Simulation summary

Within PBEsol, InAl₂P₂As [P3m1] is found to have a volume per atom of 22.8 Å³ per atom.

Within PBEsol, dihafnium silicide (Hf₂Si) [I4/mcm] is found to have a volume per atom of 18.1 Å³ per atom.

wurtzite ZnS [P63mc] was studied in PBEsol, where its volume per atom equals 19.2 Å³ per atom. Experiment gives it a volume of 19.81 Å³/atom (diffraction).

Ag2InGe [P4/mmm] was studied in PBEsol, where its volume per atom equals 18.6 Å³ per atom.